Calculated properties

Ir4Si5 (P21/m), wavelength: 633, thickness: 10; DFT-r2SCAN; minimum plasma frequency over polarization directions: 2.14 eV; ratio of the second-largest to the largest principal plasma energy: 0.53; reflectance (633 nm): 38 %; localized surface plasmon resonance quality factor −ε_1/ε_2 at 633 nm: 0.00; color coordinate L*: 70; redness (a*): -2
hafnium germanate (I4₁/a); PBE0; volume per atom: 10.3 Å³ per atom; vs observed: volume 10.34 Å³/atom (diffraction)